Simulation summary

[PBE+D3(BJ)] monoclinic BiSbSTe2 [Cm], -0.8% biaxial strain in the (100) plane: calculated energy band gap = 0.30 eV
[PBEsol] orthorhombic RuW2NbO8 [Cmmm]: average volume per atom = 11.0 A^3/atom
[PBE] hexagonal MgCo6Ga6 [P6/mmm]: net magnetization = 0.24 μB per atom
[r2SCAN+rVV10] beta-quartz SiO2: average volume per atom = 13.6 A^3/atom [experiment: volume 13.23 Å³/atom (diffraction)]